* ZnSnS2 (P-6m2, No. 187), at 0.5 GPa: rev-vdW-DF2 hole mass (harmonic mean over directions) 1.186 m_e
* TiNbSrBaO6 (Pmmm, No. 47): LDA density of states within about 0.2 eV of the Fermi level 0.217 states/eV per atom
* TiZnMnO4 (Imma, No. 74), +0.75% uniaxial strain along [001]: PBE net magnetic moment 0.70 μB/atom
* Li2PbSn (P4/mmm), +1.5% uniaxial strain along [110]: MACE-MPA-0 (machine-learned potential) lowest optical phonon at the zone centre (negative if imaginary) -27.36 cm⁻¹
* Ga3AlAs4 (I-42m), +0.5% biaxial strain in the (100) plane: PET-OMat-S (machine-learned potential) (remark: without LO-TO splitting) highest zone-center phonon frequency 341 cm-1
* ScTeCl, freestanding sheet, -2% uniaxial strain along a shortest lattice vector: r2SCAN computed smallest direct gap 2.456 eV
* CdZnAsCl (R3m): PBE+D3(BJ) formation energy -0.28 eV/atom
* rosiaite-type SrSb2O6: PBEsol hole mass (harmonic mean over directions) 3.617 m_e
* NbMoW2S8 (P3m1, No. 156), at 4 GPa: rev-vdW-DF2 volume 17.1 Å³/atom
* 1T-GeS2: LDA computed smallest direct gap 1.117 eV
* SnGeIn4Te8, sheet: PBEsol (remark: doubtful: it includes the strain energy of another functional's geometry) formation energy -0.19 eV/atom
* GaIn2ScO6 (R3, No. 146), -1.2% biaxial strain in the (0001) plane: PBE energy relative to the unstrained cell 3.975 meV/atom, mean in-plane stress, positive in tension -4.120 GPa
* CdZnMg4O6 (Pm, No. 6), +0.5% biaxial strain in the (001) plane: PBE0 computed band gap 4.81 eV
* TiSn2SiO8 (Cmm2, No. 35): SevenNet-0 (machine-learned potential) formation energy -2.20 eV/atom
* ZnTe (P6422, No. 181): LDA (remark: without LO-TO splitting) highest zone-center phonon frequency 214 cm-1; vs measured: ZnTe (zinc blende, F-43m): highest zone-centre phonon = 177 cm⁻¹ (single crystal, 300 K, off-resonance Raman)
* Sn3SSe5 (R3, No. 146), +1.5% biaxial strain in the (0001) plane: HSE06@PBE computed smallest direct gap 1.188 eV; vs measured: unstrained Sn3SSe5 (alloy, P-3m1): optical gap = 1.41 eV (300 K, piezoreflectance)